Computed values

1. CoNiGeSi in P21/m, +2% biaxial strain in the (010) plane, other dimensions held: revPBE calculated band gap 0.0 eV
2. orthorhombic Al13Co2Pb in Amm2, no. 38: PBE DOS near EF (about ±0.4 eV) 0.524 states/eV per atom
3. orthorhombic Se8TaW3 in Imm2, no. 44: rev-vdW-DF2 formation energy -0.6 eV per atom
4. trigonal GaGe2SbTe5 in P3m1, no. 156, (0001)-plane biaxial strain: +1.6%, cell clamped out of plane: LDA DOS near EF (about ±0.2 eV) 0.268 states/eV per atom, E_strain 4.664 meV/atom, average of the two in-plane principal stresses (tension taken as positive) 1.764 GPa
5. tetragonal GeO2Zn in P4/nmm, no. 129: WC DOS near EF (about ±0.2 eV) 0.150 states/eV per atom
6. t-zirconia, at a pressure of 7.5 GPa: MACE-MPA-0 (machine-learned potential) V/N 11 Å^3/atom; vs experiment: ZrO2 (P42/nmc) at ambient pressure: volume = 11.16 Å³/atom (diffraction)
7. orthorhombic Ni4PtSi10 in Immm, no. 71: PET-OMat-S (machine-learned potential) V/N 14 Å^3/atom
8. cubic AgZr3 in Pm-3m, no. 221: PBEsol V/N 20 Å^3/atom; vs experiment: AgZr3 (P4/mmm): volume = 20.78 Å³/atom (diffraction)